Calculated properties

Cs4TlI3Cl2 (P1) / TASK (remark: doubtful) / mh* (harmonic average over directions): 7.330 m_e
B1 Bi1 O4 Sr1 (C2/m, No. 12) / DFT-LDA (remark: doubtful) / conduction-band effective mass: 0.76 m_e
cobalt iridium germanide CoIrGe2 (Pmn21, No. 31), +1% [010] uniaxial strain / DFT (r2SCAN) / longest center-to-vertex distance in the Ir coordination polyhedron: 3.071 Å / average strain perpendicular to the loading direction: -0.515 %
wurtzite aluminum nitride, +2.25% shear deformation between [0001] and [1-100] / DFT (r2SCAN) (remark: without LO-TO splitting) / highest-frequency Γ mode without LO–TO splitting: 743 1/cm; vs measured: AlN (F-43m): highest zone-centre phonon 646 cm⁻¹ (film, infrared spectroscopic ellipsometry)